crystal & symmetry & theory & computed direct gap E$_{g}$,dir [eV] & experiment \\
\hline
In$_{4}$GaAs$_{5}$ (indium gallium arsenide) & I-4 & DFT (r2SCAN) & 0.207 & In0.8Ga0.2As (alloy, zinc blende, F-43m): band gap 0.56 eV (film, 77 K, photoluminescence) \\